When unstrained NaNO3 (R-3c) is measured, the volume is 12.50 Å³/atom (diffraction). nitratine (NaNO₃) (ε_[112̄0] = -1%, uniaxial) was studied in r²SCAN, where its volume per atom equals 12.0 A^3/atom.
Within SevenNet-l3i5 (machine-learned potential), tetragonal Ni₉Pt₂Pd (space group P4/mmm) is found to have a heat of formation of -0.05 eV/atom.
Within LDA, Heusler TiFe₂Sn is found to have a theoretical energy gap of 0.00 eV.
Within MACE-MPA-0 (machine-learned potential), tetragonal HgZnSTe (space group P4̄m2) is found to have an elastic stiffness constant C44 of 11.21 GPa, a Voigt-Reuss-Hill Poisson ratio ν_VRH of 0.366, a polycrystalline P-wave velocity of 3.115 km s⁻¹, a polycrystalline shear wave velocity of 1.431 km s⁻¹ and a Debye temperature derived from elastic moduli of 157.8 K.
Within PBE, delta-HfN (remark: doubtful) is found to have a density of states within about 0.4 eV of the Fermi energy of 0.300 states/eV per atom.
trigonal Sn₂Ge₃Si₃ (space group P3m1) was studied in RPBE, where its volume per atom equals 26.4 A^3/atom.
monoclinic Ge₄SSe₃ (space group Pm) was studied in LDA (VWN), where its theoretical lowest direct band-gap energy E_dir equals 0.934 eV.
Within LDA, orthorhombic In₂AlAs₂Sb (space group Imm2) is found to have a first-shell As bond distance (max.) of 2.628 Å.
Within AM05, rhombohedral ZnCdGaSc₃O₈ (space group R3m) (remark: doubtful: it includes the strain energy of another functional's geometry) is found to have a heat of formation of -2.63 eV/atom.
Within LDA, trigonal TiSiO₄ (space group P321) (remark: doubtful: it includes the strain energy of another functional's geometry) is found to have a heat of formation of -3.17 eV/atom.
HfNiSi2 (space group Pmma) was studied in r²SCAN, where its density of states within about 0.2 eV of the Fermi energy equals 0.364 states/eV per atom.
rhombohedral Sn₂Si₃C₅ (space group R3m) was studied in PET-OMAD-S (machine-learned potential), where its elastic stiffness constant C44 equals 95.05 GPa.
HfSnSi2O8 (space group I-4m2) was studied in PBE, where its electron effective mass m* equals 0.41 m0.
WTaTe4 (space group P-6m2) (+3% biaxial strain in the (0001) plane, other dimensions held) was studied in rev-vdW-DF2, where its density of states within about 0.2 eV of the Fermi energy equals 0.523 states/eV per atom, its E_strain equals 20.58 meV/atom and its average in-plane stress (σ_xx + σ_yy)/2 (tensile > 0) equals 4.027 GPa.
Mg2CdZn5Te8 (space group R3m) was studied in PBE, where its electron effective mass m* equals 0.09 m0.
Within SevenNet-0 (machine-learned potential), tetragonal Sr₂HfTiO₆ (space group P4/mcc) is found to have a volume per atom of 13.1 A^3/atom.